Simulation summary

At the DFT-PBEsol level, BaSnHf₂O₆ (No. 25) (-0.8% (001) biaxial strain) shows a mean electron mass of 0.90 m_e.
According to mBJ, Pb2AlTaO6 (P4/mmm) (+4.5% shear strain between [001] and [110]) has a calculated band gap of 2.3 eV.
At the PBE0@PBE level, PbSnI₆ (No. 146) (under uniaxial strain of -2.4% in the [112̄0] direction, other dimensions fixed) shows a calculated smallest direct gap of 2.052 eV.
According to PW91, SnCdO₂ (No. 99) has a calculated smallest direct gap of 1.002 eV.
At the vdW-DF level, Sn2GeSiN4 (Cm) (remark: doubtful: it includes the strain energy of another functional's geometry) shows an energy of formation of -0.1 eV/atom.
At the DFT-PBEsol level, 4H-SiC (starting from P63mc structure 1) shows a volume of 10 Å³/atom. In experiments on SiC (R3m), the volume is 10.33 Å³/atom (diffraction).
According to WC, a sheet of SnGeSSe (+2% uniaxial strain along a shortest lattice vector, other dimensions held) has an electron affinity of 3.8 eV.
According to PBE+U, NaCdVF₆ (No. 163) has an energy of formation of -3.0 eV/atom.
At the HSE06@PBE level, BaAl2HfO6 (Imm2) shows a calculated smallest direct gap of 5.711 eV.
At the LAK level, Pb₂CO₃Br₂ (No. 127) (P = 5 GPa) shows a hole mass (harmonic mean over directions) of 0.750 m_e.
At the DFT-PBEsol level, MgZnSi2O6 (R3) (+1.5% biaxial strain in the (10-10) plane) shows a calculated band gap of 4.3 eV.
According to r2SCAN+rVV10, Ga₂NP (No. 164) (at the lattice parameters of Al₂NP) has a density of states within about 0.2 eV of the Fermi level of 0.278 states/eV per atom and a mean Fermi velocity of 10.68 10⁵ m/s.
At the PBE0 level, PbGeSi4N8 (I-4) shows a calculated smallest direct gap of 3.993 eV.
According to revPBE, Al₃NPAs (No. 156) has a calculated band gap of 0.0 eV.
At the DFT-PBE level, HfMoN2 (P-3m1) (+1.6% biaxial strain in the (11-20) plane) shows a volume of 11 Å³/atom.
At the PET-OMat-S (machine-learned potential) level, AgAuPd₂In₈ (No. 89) (remark: without LO-TO splitting) shows a top optical phonon of 158 cm-1.
According to DFT-PBEsol, GeSi₅N₈ (No. 82) ((001) in-plane biaxial strain of +1.6%, no out-of-plane cell relaxation) has a mean electron mass of 0.66 m_e.
According to DFT-PBEsol, NaInS₂ (No. 166) (+2% (0001) biaxial strain) (remark: without LO-TO splitting) has a top optical phonon of 272 cm-1. Experimentally, NaInS2 (rhombohedral layered, R-3m) has a highest zone-centre phonon of 293 cm⁻¹ (film, 300 K, Raman).
At the DFT-PBEsol level, MoAg (Cmmm) (+1.5% uniaxial strain along [100]) shows a density of states within about 0.2 eV of the Fermi level of 0.685 states/eV per atom and a mean Fermi velocity of 5.637 10⁵ m/s.
According to MACE-MPA-0 (machine-learned potential), Ba2NbSnO6 (P4/mmm) (+0.75% biaxial strain in the (001) plane) has a volume of 15 Å³/atom.
According to PET-OMAD-S (machine-learned potential), NaAg₄Sb₂ (No. 166) has a bulk modulus of 43 GPa.
At the r2SCAN+D3(BJ) level, GaAlSeS (No. 156) (+2.4% (0001) biaxial strain) shows a volume of 24 Å³/atom.
According to DFT (LDA), FeTaS₂Te₂ (No. 187) has a net moment of 0.2 μB/atom.
At the hybrid DFT (HSE06) level, ScIn₂GaN₄ (No. 156) (+2.4% (0001) biaxial strain) shows a calculated band gap of 1.7 eV.
At the r2SCAN+rVV10 level, CuSnO₂ (No. 99) shows a density of 5.628 g/cm³, a mean distance to the nearest neighbour of 2.004 Å, a lattice constant a of 3.788 Å, a lattice constant c of 4.407 Å and a mean distance from the Cu site to its 4 nearest neighbours of 1.928 Å.
At the DFT-PBE level, orthorhombic WP₂ (under uniaxial strain of +2% in the [010] direction, other dimensions fixed) shows a mean distance to the nearest neighbour of 2.294 Å, a shortest distance from P to its first shell of neighbours of 2.184 Å and a longest distance from P to its first shell of neighbours of 2.184 Å.
According to DFT-PBEsol, Ge3Si3C (Cm) has an energy of formation of 0.2 eV/atom.
According to PBE0, AgCrS2 (R3m) has a largest spin moment on one atom of 3.104 μB. Experimentally, it has an ordered moment of 2.66 μB (for Cr, at 1.5 K, by neutron diffraction, on a powder).
According to hybrid DFT (HSE06), MnCl2 (C2/m) has a largest spin moment on one atom of 4.480 μB.
At the DFT-PBE level, CsCl-type AlRu (-1% axial strain in the [111] direction) shows a density of states within about 0.2 eV of the Fermi level of 0.768 states/eV per atom and a mean Fermi velocity of 5.694 10⁵ m/s.
According to PET-MAD-S 1.6 (machine-learned potential), Co₂Al₅ (No. 194) (+2.4% (0001) biaxial strain) has a volume of 14 Å³/atom. When unstrained Co2Al5 (P63/mmc) is measured, the volume is 13.67 Å³/atom (diffraction).
At the optB88-vdW level, Cd (No. 166) shows a bulk modulus of 48 GPa. Experiment gives Cd (hcp, P63/mmc) a bulk modulus of 49 GPa.